DFT results

| compound | space group | system | functional | remark | result | lab value |
|---|---|---|---|---|---|---|
| Fe26Pt3 | R-3m | - | r²SCAN | - | mean atomic volume 12.2 Å^3/atom | - |
| AgAlSi2O6 | C2/c | neutral O vacancy, O-rich | HSE06 | - | formation enthalpy 5.24 eV | - |
| HfTa2N4 | Cmcm | (001) surface | r²SCAN | - | work function φ 3.69 eV | - |
| AcRhSi3 | C2/m | - | r²SCAN | - | shear modulus G 58 GPa; E 148 GPa | - |
| ScAuSi | #216 | - | r²SCAN | - | crystallographic density D_x 7.69 g/cm³; cohesion energy 4.76 eV per atom | - |
| Pt2Hf7N6 | P63/mmc | - | r²SCAN | - | magnetization M 0.00 μ_B/atom | - |
| Mn2Al5 | Cmcm | - | r²SCAN | the magnetic order is undecided | maximum local magnetic moment 3.37 Bohr magnetons; μ_0M 0.04 T; modulus of the electron spin polarization P(E_F) 18 %; energetic preference for ferromagnetism over the lowest-lying alternative ordering -4 meV per magnetic atom | - |
| NaHf₄Al₃C₅Sb₂ | #194 | - | r²SCAN | - | ΔH_f -0.64 eV per atom | - |
| Mg27Cd8SnTe36 | P-4m2 | (112) surface | r²SCAN | - | specific surface energy 0.46 J/m^2 | - |
| Ni₆Ge₂Si | #189 | (202̄1) surface, spin polarisation off | r²SCAN | - | work function φ 4.79 eV | - |
| CsSi21As3 | P-31m | - | r²SCAN | - | crystallographic density D_x 2.83 g/cm³; energy above the lowest-energy combination of other phases 44 meV atom⁻¹; cohesion energy 4.35 eV per atom; electronic DOS g(E_F) 0.16 per eV per atom | - |
| Ge7Si25 | P1 | - | r²SCAN | - | ΔH_f 0.01 eV per atom | - |
| Cs₂CaF₄ | #139 | - | r²SCAN+rVV10 | - | mean atomic volume 20.9 Å^3/atom | - |
| Li4Ca3Ge2N6 | C2/m | (20-1) surface | r²SCAN | - | specific surface energy 0.75 J/m^2 | - |
| SrHf(BO₃)₂ | #163 | - | r²SCAN+rVV10 | - | magnetization M 0.00 μ_B/atom | - |
| Sm₂SnSb | #166 | - | r²SCAN | - | mean energy for a set of vacant lattice sites 2.10 eV | - |
| SnS (tin(II) sulfide) | #11 | - | r²SCAN+rVV10 | - | ΔH_f -0.50 eV per atom | SnS (herzenbergite, Pnma): formation enthalpy = -24 kcal/mol |
| Ca₃Mg₂As₃ | #193 | - | r²SCAN+rVV10 | - | ΔH_f -0.98 eV per atom | - |
| Sr3LaAl8 | Pmm2 | interstitial N | r²SCAN | - | binding energy E_b of one inserted N atom 1.94 eV; partial atomic volume of a single added N atom 8.0 Å3; net spin moment change of the simulation cell after inserting one nitrogen atom -1 Bohr magnetons | - |
| BiI₃ (bismuth iodide) | #63 | - | r²SCAN+rVV10 | - | ΔH_f -0.44 eV per atom | BiI3 (R-3): formation enthalpy = -150 kJ/mol (at 298 K) |
| MnFeCo₂ | #123 | - | r²SCAN | - | mean atomic volume 11.5 Å^3/atom | - |
| Eu₃GaO | #140 | - | r²SCAN | - | magnetization M 0.00 μ_B/atom | - |
| SrBiO3 | P21/c | (010) surface, against: water | band alignment in G0W0 (on r²SCAN's bands) | - | conduction-band margin for H₂ generation at pH 7 from one-shot GW -0.17 eV; OER overpotential χ(O₂) supplied by the G₀W₀ valence band edge at pH 7 0.17 eV; lesser of the hydrogen and oxygen evolution margins in neutral water from single-shot GW -0.17 eV | - |
| V₂O₅ (vanadia) | #58 | - | r²SCAN+U | - | shear modulus G 31 GPa; E 77 GPa | - |